{"formula": "tetragonal Ca₂PdNi₃As₄", "sg": "#115", "case": "In_Pd defect, 1 in 4", "xc": "mBEEF", "remark": "doubtful: it includes the strain energy of another functional's geometry", "substitutional energy [eV]": 1.44}
{"formula": "monoclinic In₅Ga₂As₇", "sg": "#8", "case": "Sn_Ga defect (site 1 of 2), 1 in 6", "xc": "HSE", "remark": "doubtful: it includes the strain energy of another functional's geometry", "substitutional energy [eV]": 1.13}
{"formula": "tetragonal WRh₃Al₂(1 1 0) surface", "sg": "#123", "case": "12.1 Å film", "xc": "vdW-DF-cx", "remark": "doubtful: it includes the strain energy of another functional's geometry", "specific surface energy [J/m^2]": 2.71}
{"formula": "Si4CSn3", "sg": "Pmm2", "xc": "GGA-PBEsol", "density of states N(E) averaged over approximately E_F ± 0.4 eV [states/eV per atom]": 0.216}
{"formula": "tetragonal NbV₃Cr₂Co₂", "sg": "#107", "xc": "DFT-LDA", "magnetization M [μ_B/atom]": 0.00}
{"formula": "monoclinic Ag₂CdSiS₃Se", "sg": "#8", "case": "As_Se defect, 1 in 4", "xc": "r²SCAN", "unit cell dimension a [Å]": 8.028, "cell length b [Å]": 7.831, "lattice parameter c [Å]": 7.067, "mean nearest-neighbor distance d_NN of the dopant site [Å]": 2.332, "relative change in volume per atom [%]": -0.222}
{"formula": "α-HgS", "case": "Ge_S defect, 1 in 12", "xc": "rVV10", "substitutional energy [eV]": 1.74}
{"formula": "trigonal TaMoS₃Se", "sg": "#164", "xc": "HSE", "density of states N(E) averaged over approximately E_F ± 0.4 eV [states/eV per atom]": 0.269}
{"formula": "trigonal AuIn₂", "sg": "#157", "case": "Pt_Au defect (site 1 of 2), 1 in 9", "xc": "optB88-vdW", "remark": "doubtful: it includes the strain energy of another functional's geometry", "substitutional energy [eV]": -0.71}
{"formula": "tetragonal NpIr₂Si₂", "sg": "#129", "case": "Zn_Si defect (5-fold site), 12.5% Zn", "xc": "r²SCAN", "remark": "not the ground state", "density of states N(E) averaged over approximately E_F ± 0.4 eV [states/eV per atom]": 0.746, "spin polarization near the Fermi level [%]": 38.26, "net magnetic moment of the simulation cell (spin only) [μB]": 15.11, "maximum atom-resolved spin moment [μB]": 3.591}
{"formula": "orthorhombic ordered ZnS₀.₅Se₀.₅", "sg": "#26", "xc": "GGA-PBEsol", "heat of formation [eV per atom]": -0.73}
{"formula": "trigonal NaLiZnTe₂", "sg": "#156", "xc": "PBE0", "atomic volume [A^3/atom]": 26.4}
{"formula": "Pd4NiIn5", "sg": "P4/mmm", "xc": "GGA-PBEsol", "lowest zone-center optical phonon frequency (negative if imaginary) [cm^-1]": 43.97}
{"formula": "monoclinic Sn₃PtS₅Te₃", "sg": "#8", "case": "In_Sn defect (site 1 of 3), 1 in 6", "xc": "HISS", "density of states N(E) averaged over approximately E_F ± 0.4 eV [states/eV per atom]": 0.099}
{"formula": "Pt5Pd3", "sg": "P4/mmm", "case": "(110) surface, 9.8 Å film", "xc": "HSE", "remark": "doubtful: it includes the strain energy of another functional's geometry", "specific surface energy [J/m^2]": 1.79}
{"formula": "monoclinic YLu₃S₄Te₂", "sg": "#5", "xc": "r²SCAN", "B_0 [GPa]": 52}
{"formula": "RbTbZnTe3", "sg": "Cmcm", "case": "neutral Zn vacancy, 36-atom cell", "xc": "GGA-PBEsol", "remark": "not the ground state", "average outward breathing displacement of the defect's nearest neighbours [Å]": 0.084, "largest host-atom relaxation distance [Å]": 0.167}
{"formula": "orthorhombic NbWTi₂O₈", "sg": "#35", "case": "neutral V_Ti defect (site 1 of 2), 24-atom cell, from the pure elements", "xc": "r²SCAN", "energy of formation [eV]": 3.53}
{"formula": "monoclinic In₂Sb₂SeS", "sg": "#6", "xc": "HSE06+D3", "average distance from S to its 3 nearest neighbors [Å]": 2.528}
{"formula": "orthorhombic LaRh₆In₅(0 1 0) surface", "sg": "#65", "case": "13.6 Å film", "xc": "GGA-PBEsol", "work function φ [eV]": 4.64}
{"formula": "Rh4MnNiSe12", "sg": "P-1", "xc": "MACE-MPA-0 (machine-learned potential)", "atomic volume [A^3/atom]": 19.6}
{"formula": "Zr3Pt2PdZn3", "sg": "P-62m", "case": "(10-10) surface, 12.4 Å film", "xc": "DFT-LDA", "density of states N(E) averaged over approximately E_F ± 0.2 eV [states/eV per atom]": 0.730}
{"formula": "tetragonal SrAuCuSi₂(1 0 0) surface", "sg": "#119", "case": "8.5 Å film", "xc": "vdW-DF3-opt2", "remark": "doubtful: it includes the strain energy of another functional's geometry", "specific surface energy [J/m^2]": 1.16}
{"formula": "L10 TaIr", "case": "neutral Hᵢ defect, 32-atom cell", "xc": "GGA-PBEsol", "density of states N(E) averaged over approximately E_F ± 0.4 eV [states/eV per atom]": 0.704}
{"formula": "RbAuCl4", "sg": "C2/c", "xc": "M08-SO", "theoretical largest eigenvalue gap in the neighborhood of the Fermi level [eV]": 6.260, "theoretical electronic gap between occupied and empty levels [eV]": 6.260, "experimental value": "optical gap = 2.37 eV (layered ABX4 type, monoclinic, powder absorption spectroscopy)"}
{"formula": "orthorhombic TaNb₃O₈F₄", "sg": "#25", "xc": "GGA-PBEsol", "remark": "doubtful", "electron band mass [m_0]": 0.62}
{"formula": "wolframite-type MgWO4", "sg": "P2/c", "case": "Cu substituting for Mg, 25% Cu", "xc": "PBEsol+U", "net magnetic moment of the simulation cell (spin only) [μB]": 1, "maximum atom-resolved spin moment [μB]": 0.712}
{"formula": "Ta4In", "sg": "I4/m", "case": "(001) surface, 6.9 Å film", "xc": "r2SCAN+SOC", "theoretical E_gap [eV]": 0.00}
{"formula": "orthorhombic Ag₃InSn₂(0 1 0) surface", "sg": "#63", "case": "8.5 Å film", "xc": "HSE", "remark": "doubtful", "work function φ [eV]": 4.41}
{"formula": "B2 NiMn", "sg": "Pm-3m", "xc": "r2SCAN+rVV10", "density of states N(E) averaged over approximately E_F ± 0.4 eV [states/eV per atom]": 0.501, "spin polarization near the Fermi level [%]": -37.93, "maximum atom-resolved spin moment [μB]": 3.833}
{"formula": "CrRh₃", "case": "(100)-oriented film, about 8 Å thick, with V for the outermost Cr", "xc": "GGA-PBEsol", "work function φ [eV]": 4.94}
{"formula": "tetragonal Sr₄Cu₄SOSe₂F₄", "sg": "#107", "xc": "r²SCAN", "remark": "doubtful: the cell and its end members may not have kept one structure", "ΔE_mix vs. P4mm Sr₂Cu₂SSeF₂ and P4mm Sr₂Cu₂OSeF₂ [meV/atom]": 2.628}